First-principles data

Ge7S3Se4 in Cm, neutral Se-on-S antisite (site 1 of 3), 42-atom cell by BEEF-vdW -> theoretical largest energy gap near the Fermi level 0.304 eV, theoretical gap between the highest occupied and lowest unoccupied levels 0.304 eV
ZrVO4 in P2/c, monoclinic, neutral H_i center, calculated in a cell of 24 atoms by DFT-HSE06 (remark: doubtful) -> theoretical largest energy gap near the Fermi level 1.752 eV
MgZn5O6 in Pm by DFT-HSE06 -> theoretical largest energy gap near the Fermi level 2.726 eV, theoretical gap between the highest occupied and lowest unoccupied levels 2.726 eV
Rb2CoI4 in P21/m, monoclinic by GW (G₀W₀@r2SCAN) -> theoretical largest energy gap near the Fermi level 3.728 eV, theoretical gap between the highest occupied and lowest unoccupied levels 3.728 eV
scheelite CaWO4, Bi_Ca center, 1 in every 8 substituted by DFT-HSE06 -> theoretical largest energy gap near the Fermi level 4.332 eV, theoretical gap between the highest occupied and lowest unoccupied levels 0.000 eV, total magnetic moment per cell 1 μ_B, maximum site-projected spin moment 0.187 μ_B
Li6CuB4O10 in P1, triclinic, neutral Cu-on-B antisite defect (site 2 of 4), 42-atom host supercell by DFT-HSE06 (remark: doubtful) -> theoretical largest energy gap near the Fermi level 2.570 eV
CsRbTl2I4 in P2/m, monoclinic, K_Cs center, 1 in every 4 substituted by DFT-HSE06 -> theoretical largest energy gap near the Fermi level 3.797 eV, theoretical gap between the highest occupied and lowest unoccupied levels 3.797 eV
CdHg3Zn3Te7 in R3m, rhombohedral, neutral Hg_Zn center (site 2 of 3), calculated in a cell of 42 atoms by CAM-B3LYP -> theoretical largest energy gap near the Fermi level 2.882 eV, theoretical gap between the highest occupied and lowest unoccupied levels 2.882 eV
CsCoC4O4 in I-4, tetragonal by DFT-HSE06 -> theoretical largest energy gap near the Fermi level 5.158 eV, theoretical gap between the highest occupied and lowest unoccupied levels 5.158 eV
α-SnF2 in C2/c, monoclinic by DFT (LDA) -> theoretical largest energy gap near the Fermi level 3.061 eV, theoretical gap between the highest occupied and lowest unoccupied levels 3.061 eV
Ba2Nb2O7 in Cmc21, orthorhombic, Zr_Nb center (6-fold site), 1 in every 8 substituted by HISS (remark: doubtful) -> theoretical largest energy gap near the Fermi level 2.709 eV
Ga6AlN7 in Cm, monoclinic, neutral V_Ga center (site 3 of 6), calculated in a cell of 28 atoms by r2SCAN0 (remark: doubtful: the moment doesn't fit the electron count, so bands are partly filled on this k-mesh) -> theoretical largest energy gap near the Fermi level 0.984 eV, theoretical gap between the highest occupied and lowest unoccupied levels 0.000 eV, total magnetic moment per cell 2 μ_B, maximum site-projected spin moment 0.612 μ_B
Sn2Se3 in Cc, neutral Se vacancy (site 2 of 3), 30-atom cell by M05-2X -> theoretical largest energy gap near the Fermi level 3.451 eV, theoretical gap between the highest occupied and lowest unoccupied levels 3.451 eV
Mg2Cd2ZnTe5 in I-4m2, tetragonal, In_Cd center, In doping level: 10% by DFT-HSE06 (remark: doubtful: the k-mesh, or the interpolation on it, may be too coarse) -> theoretical largest energy gap near the Fermi level 1.607 eV, total magnetic moment per cell 1 μ_B, maximum site-projected spin moment 0.162 μ_B
Bi2Al4O9 in Pbam, orthorhombic, Ga_Al center (6-fold site), 1 in every 8 substituted by HSEsol -> theoretical largest energy gap near the Fermi level 4.117 eV, theoretical gap between the highest occupied and lowest unoccupied levels 4.117 eV
CuC2N3 in Cmcm by HSE06+D3 -> theoretical largest energy gap near the Fermi level 3.874 eV, theoretical gap between the highest occupied and lowest unoccupied levels 3.874 eV
YSc7N8 in Pmmm, orthorhombic, Al_Sc center (site 3 of 4), 1 in every 14 substituted by PBE0 -> theoretical largest energy gap near the Fermi level 1.717 eV, theoretical gap between the highest occupied and lowest unoccupied levels 1.717 eV
Cd3Hg2Zn3S8 in P3m1, trigonal, neutral Cd_i center, calculated in a cell of 48 atoms by DD-RSH-CAM+SOC -> theoretical largest energy gap near the Fermi level 2.043 eV, theoretical gap between the highest occupied and lowest unoccupied levels 2.043 eV
Zr2Sn3S5Se5 in P3m1, trigonal by PBE0-1/3 -> theoretical largest energy gap near the Fermi level 2.274 eV, theoretical gap between the highest occupied and lowest unoccupied levels 2.274 eV
MgCd5Se2Te4 in P3m1, trigonal by DFT-HSE06 -> theoretical largest energy gap near the Fermi level 1.282 eV, theoretical gap between the highest occupied and lowest unoccupied levels 1.282 eV
AgTlI2 in I4/mcm, tetragonal by vdW-DF-C09 -> theoretical largest energy gap near the Fermi level 1.490 eV, theoretical gap between the highest occupied and lowest unoccupied levels 1.490 eV
ZrSn3S5Se3 in P3m1, neutral S vacancy (site 1 of 5), 36-atom cell by DD-r2SCANH -> theoretical largest energy gap near the Fermi level 1.376 eV, theoretical gap between the highest occupied and lowest unoccupied levels 1.376 eV
Na2H4AlO4Cl in P4/nmm, tetragonal, neutral V_Cl center, calculated in a cell of 48 atoms by DFT-PBEsol -> theoretical largest energy gap near the Fermi level 3.380 eV, theoretical gap between the highest occupied and lowest unoccupied levels 0.044 eV
YSc5InN7 in R3m, neutral Sc vacancy (site 4 of 5), 42-atom cell by r2SCANh (remark: doubtful: the run may have ended in a false, metastable or unconverged electronic or spin state) -> theoretical largest energy gap near the Fermi level 1.125 eV, total magnetic moment per cell 1 μ_B, maximum site-projected spin moment 0.171 μ_B
Ge3Si2C3 in Fmm2, orthorhombic, neutral Ge_C center (site 2 of 2), calculated in a cell of 40 atoms by DD-RSH-CAM -> theoretical largest energy gap near the Fermi level 0.925 eV, theoretical gap between the highest occupied and lowest unoccupied levels 0.925 eV
CdHg2SeTe2 in Imm2, neutral Te interstitial, 30-atom cell by MGGAC -> theoretical largest energy gap near the Fermi level 0.971 eV, theoretical gap between the highest occupied and lowest unoccupied levels 0.971 eV
Bi2O3 in Pbcn, orthorhombic, Ge_Bi center, Ge doping level: 12.5% by DFT-HSE06 -> theoretical largest energy gap near the Fermi level 2.786 eV, theoretical gap between the highest occupied and lowest unoccupied levels 0.000 eV [experimental value: undoped Bi2O3 (α, P21/c): band gap = 2.84 eV (powder)]
zinc-blende ZnO, Se_O center, 1 in every 16 substituted by DFT-HSE06 -> theoretical largest energy gap near the Fermi level 2.039 eV, theoretical gap between the highest occupied and lowest unoccupied levels 2.039 eV [experimental value: undoped ZnO (zinc blende, F-43m): band gap = 3.27 eV]
SrAlNbO5 in C2/c, Sn substituting for Al, 1 in 4 by DFT-r2SCAN -> theoretical largest energy gap near the Fermi level 2.942 eV, theoretical gap between the highest occupied and lowest unoccupied levels 0.074 eV
Rb2CaCdF6 in Fm-3m, cubic, neutral He_i center, calculated in a cell of 40 atoms by DSH -> theoretical largest energy gap near the Fermi level 11.06 eV, theoretical gap between the highest occupied and lowest unoccupied levels 11.06 eV
ordered GaP0.625As0.375 in P1, triclinic by r2SCAN50 -> theoretical largest energy gap near the Fermi level 4.028 eV, theoretical gap between the highest occupied and lowest unoccupied levels 4.028 eV
Sb2S2Se in R3m, rhombohedral, O_Se center, 1 in every 7 substituted by HSE06+D3(BJ) -> theoretical largest energy gap near the Fermi level 0.913 eV, theoretical gap between the highest occupied and lowest unoccupied levels 0.913 eV [experimental value: Sb2S2Se (alloy, Pnma): band gap = 1.42 eV (film, optical transmission)]